Simulation summary

r2SCAN+D3(BJ) gives PbSnPSb in R3m a harmonic average of the effective mass of holes over crystal directions of 0.269 mₑ. DFT-PBE gives SrMg2Al2 in Cm an average nearest-neighbor distance at the 18-coordinate Sr site of 3.765 Å. DFT-r2SCAN predicts that PtZnSi in F-43m (in the PtCdSi lattice) has a D(E) averaged from about 0.2 eV below to about 0.2 eV above E_F of 0.425 states/eV per atom and a Fermi velocity averaged over the Fermi surface of 9.544 10⁵ m/s. r2SCAN+rVV10 gives Sr2HfZrO6 in Fm-3m a harmonic average of the effective mass of holes over crystal directions of 1.284 mₑ. DFT-HSE06 predicts that double perovskite Ba2FeMoO6 in Fm-3m has a highest spin moment of any atom of 3.920 μB. In the lab, it shows an ordered moment of 4.1 μB (for Fe, 10 K, neutron powder diffraction). DFT (LDA) predicts that BaTeO4 in F-43m has an average electron effective mass of 0.35 mₑ. MACE-MPA-0 (machine-learned potential) predicts that Ga2AlN3 in I-4m2 (remark: without LO-TO splitting) has a highest phonon wavenumber at q = 0 (without LO–TO splitting) of 732 cm⁻¹. DFT-PBEsol predicts that CrFeNiZn in P4mm has an average volume per atom of 12.2 Å3/atom. DFT-HSE06 predicts that cubic SrTiO3 in Pm-3m has a calculated minimum direct band gap of 3.703 eV. Measurements on it find a smallest direct gap of 3.75 eV (perovskite, ellipsometry). DFT-r2SCAN gives Li4AgCl5 in R-3m an average electron effective mass of 0.78 mₑ. DFT-PBEsol gives Ga2PAs in Pmn21 (+2% biaxial strain in (001), no Poisson relaxation) a strain energy of 8.488 meV atom⁻¹ and an average in-plane stress (tensile positive) of 3.218 GPa. GW (G₀W₀@LDA) gives rutile HfO2 in P42/mnm (+3% strain along [110], no Poisson relaxation) a calculated minimum direct band gap of 5.755 eV. Experimentally, unstrained HfO2 (monoclinic, P21/c) has a smallest direct gap of 5.61 eV (powder, 300 K, diffuse reflectance). DFT-PBEsol gives InAlN2 in P3m1 (remark: doubtful) an average electronic part of the relative permittivity of 6.688 and a long-wavelength index of refraction (isotropic average) of 2.586. DFT (LDA) predicts that Ga7N3As3Sb in R3m has an E_f of -0.11 eV/atom. optB88-vdW predicts that LiMgBi in P4/nmm has an elastic stiffness coefficient c33 of 55.30 GPa and an elastic stiffness coefficient c44 of 25.12 GPa. SevenNet-0 (machine-learned potential) gives Sr2ZrNbO6 in P4/mmm (remark: without LO-TO splitting) a highest phonon wavenumber at q = 0 (without LO–TO splitting) of 670 cm⁻¹. DFT-PBE predicts that Si2GeSn in P3m1 (at 4 GPa) has an average volume per atom of 23.5 Å3/atom. DFT-PBE predicts that Cu3AgBr4 in P-43m (+2% biaxial strain in the (001) plane, other dimensions held) has a strain energy of 4.636 meV atom⁻¹ and an average in-plane stress (tensile positive) of 1.449 GPa. LAK predicts that Pt in Fm-3m ((111) biaxial strain, ε = +1.2%) has an average volume per atom of 16.1 Å3/atom. When unstrained Pt (Fm-3m) is measured, the volume is 15.08 Å³/atom (diffraction). DFT-PBEsol gives Zr6PtGa2 in P-62m (remark: without LO-TO splitting) a highest phonon wavenumber at q = 0 (without LO–TO splitting) of 217 cm⁻¹. PET-OMat-S (machine-learned potential) gives InGa3As2Sb2 in Amm2 (+4.5% biaxial strain in (010), no Poisson relaxation) a strain energy of 36.87 meV atom⁻¹ and an average in-plane stress (tensile positive) of 4.145 GPa. DFT (LDA) predicts that BaAuTeF in P4/nmm (remark: without LO-TO splitting) has a highest phonon wavenumber at q = 0 (without LO–TO splitting) of 238 cm⁻¹. DFT-PBE predicts that Cu2ZnSiO4 in P-3m1 has an average volume per atom of 11.1 Å3/atom. DFT-PBE predicts that PbSi2C3 in P3m1 has an E_f of 0.53 eV/atom.